DFT results

1. tetragonal Al2TaRu in I4/mmm: PBE enthalpy of formation -0.20 eV/atom
2. Mg3ZnSe4 in P-43m: PBEsol directionally averaged hole effective mass (harmonic mean) 0.415 m0, Hill-averaged shear modulus GH 17.08 GPa, E_VRH 46.15 GPa, highest Gamma-point phonon wavenumber of the calculated cell 305.0 1/cm, mixing energy relative to ZnSe and MgSe in the F-43m structure 11.82 meV atom⁻¹, Poisson's ratio from the Hill-averaged bulk and shear moduli 0.351
3. rhombohedral HfSiC2 in R3m, biaxial ε∥ = -1.2%, (0001) plane: PBEsol computed min. direct gap 1.160 eV
4. tetragonal dimolybdenum nitride in P4_2/mnm, cell parameters taken from Ti2N: PBE density of electronic states g(E) within roughly 0.2 eV on either side of the Fermi level 0.702 states/eV per atom
5. Ca3Tl2Cd in P-3m1: PBEsol density of electronic states g(E) within roughly 0.4 eV on either side of the Fermi level 0.530 states/eV per atom, Hill-averaged shear modulus GH 21.77 GPa, E_VRH 54.69 GPa, highest Gamma-point phonon wavenumber of the calculated cell 168.2 1/cm, mixing energy relative to CaTl and CaCd in the Pm-3m structure -8.272 meV atom⁻¹, Poisson's ratio from the Hill-averaged bulk and shear moduli 0.256
6. trigonal Ti2TaC2N in P-3m1: PET-OMat-S (machine-learned potential) average volume per atom 10.4 Å3/atom
7. MgZnO2 in P-6m2, -1% biaxial strain in the (0001) plane: CHGNet 0.3.0 (machine-learned potential) strain-induced change in total energy 1.667 meV atom⁻¹, average in-plane stress (tensile positive) -2.314 GPa
8. face-centered cubic elemental lead: rSCAN (remark: doubtful) density of electronic states g(E) within roughly 0.4 eV on either side of the Fermi level 0.468 states/eV per atom
9. vacancy-ordered double perovskite Cs2SnCl6 in Fm-3m, at 6 GPa: LDA (remark: doubtful) directionally averaged hole effective mass (harmonic mean) 1.009 m0
10. cubic iron diselenide in Pa-3: PBEsol average volume per atom 15.4 Å3/atom; vs experimental value: FeSe2 (Pnnm): volume 16.58 Å³/atom (diffraction)
11. zincblende SiGe in F-43m: GFN1-xTB (tight binding) average volume per atom 23.1 Å3/atom
12. rhombohedral rubidium dichloroiodate in R-3m: r²SCAN calculated density 3.497 g/cm³, mean nearest-neighbor separation 2.810 Å, a-axis length 6.136 Å, lattice constant c 12.38 Å, avg. NN distance at the Rb site (8 neighbors) 3.591 Å
13. tetragonal molybdenum monoarsenide in I4_1md: PBEsol calculated density 8.918 g/cm³, mean nearest-neighbor separation 2.535 Å, a-axis length 3.326 Å, lattice constant c 11.50 Å, avg. NN distance at the Mo site (6 neighbors) 2.539 Å
14. body-centered cubic elemental rubidium, 2 GPa: r²SCAN average volume per atom 64.6 Å3/atom; vs experimental value: Rb (Im-3m) at ambient pressure: volume 88.70 Å³/atom (90 K, diffraction)
15. tetragonal Al2PSb in P-4m2: PBEsol a-axis length 4.107 Å, lattice constant c 5.824 Å, calculated density 3.494 g/cm³, mean nearest-neighbor separation 2.473 Å, minimum first-shell distance around P 2.425 Å, maximum first-shell bond length around phosphorus 2.425 Å
16. CsCl-type rhodium aluminide, 1.5 GPa: r²SCAN computed bandgap energy 0.00 eV
17. orthorhombic elemental gallium in Cmce, ε_[100] = +0.5%, uniaxial: r²SCAN density of electronic states g(E) within roughly 0.2 eV on either side of the Fermi level 0.162 states/eV per atom, mean carrier speed at the Fermi energy 8.194 10⁵ m/s, direction-averaged ωp 5.650 eV, directionally averaged resistivity–mean free path product 19.21 10⁻¹⁶ Ω m², strain-induced change in total energy 0.185 meV atom⁻¹, uniaxial normal stress (compression negative) 0.295 GPa
18. O3-type sodium cobalt oxide: PBEsol (remark: doubtful) directionally averaged hole effective mass (harmonic mean) 4.048 m0
19. hexagonal close-packed zinc metal: PBEsol a-axis length 2.634 Å, lattice constant c 4.668 Å, calculated density 7.742 g/cm³, mean nearest-neighbor separation 2.634 Å, minimum first-shell distance around Zn 2.634 Å, maximum first-shell bond length around zinc 2.786 Å; vs experimental value: a = 2.67, c = 4.966 Å (hcp), density 7.13 g/cm³ (at STP)
20. tetragonal HgNa2O2 in I4/mmm: PBEsol (remark: without LO-TO splitting) highest-frequency Γ mode without LO–TO splitting 622 1/cm
21. rock-salt ScS in Fm-3m, at 5 GPa: PBE average volume per atom 16.9 Å3/atom; vs experimental value: ScS (Fm-3m) at ambient pressure: volume 17.23 Å³/atom (diffraction)
22. MoCo2Ag in P4/mmm: PBEsol (remark: without LO-TO splitting) highest-frequency Γ mode without LO–TO splitting 265 1/cm
23. orthorhombic LiNa2F3 in Immm: HSE06@PBE computed bandgap energy 8.98 eV
24. TiMoAlC in P63mc: MACE-MPA-0 (machine-learned potential) enthalpy of formation -0.52 eV/atom
25. hexagonal silver monochloride in P6_3mc: PBEsol C33 39.12 GPa, C44 2.02 GPa, Poisson's ratio from the Hill-averaged bulk and shear moduli 0.471, polycrystalline longitudinal elastic wave velocity vl 2.993 km/s, polycrystalline transverse sound velocity 0.703 km/s, Debye temperature ΘD from the average sound velocity 81.25 K; vs experimental value: AgCl (Fm-3m): Debye temperature 161 K (single crystal, from elastic constants); AgCl (cerargyrite, Fm-3m): Poisson's ratio 0.41; AgCl (rock salt, Fm-3m): longitudinal speed of sound 3.132 km/s (293 K, Hill average of single-crystal constants, ultrasonic pulse), transverse speed of sound 1.194 km/s (293 K, Hill average of single-crystal constants, ultrasonic pulse)
26. A-type lanthanum sesquioxide, 6 GPa: PET-OMAD-S (machine-learned potential) (remark: doubtful: it relaxed to a cell whose proportions differ from the given one's by over 8%) lowest optical phonon frequency at Γ (imaginary shown as negative) 124.2 1/cm
27. NbFeSb in F-43m: r²SCAN average volume per atom 17.4 Å3/atom
28. hexagonal Cu5Ca in P6/mmm: LDA density of electronic states g(E) within roughly 0.2 eV on either side of the Fermi level 0.433 states/eV per atom
29. 2H-AgInO2 in P63/mmc: GLLB-SC (remark: doubtful) directionally averaged hole effective mass (harmonic mean) 2.171 m0
30. CaAl2Si2 in P-3m1: LDA average volume per atom 20.1 Å3/atom; vs experimental value: volume 21.11 Å³/atom (diffraction)
31. tetragonal ZnCdO2 in P-4m2: PBEsol C44 35.87 GPa, Poisson's ratio from the Hill-averaged bulk and shear moduli 0.406, polycrystalline longitudinal elastic wave velocity vl 4.992 km/s, polycrystalline transverse sound velocity 1.986 km/s, Debye temperature ΘD from the average sound velocity 278.7 K
32. hexagonal carborundum in P-6m2, biaxial ε∥ = -0.5%, (0001) plane: LDA average volume per atom 13.1 Å3/atom; vs experimental value: unstrained SiC (R3m): volume 10.33 Å³/atom (diffraction)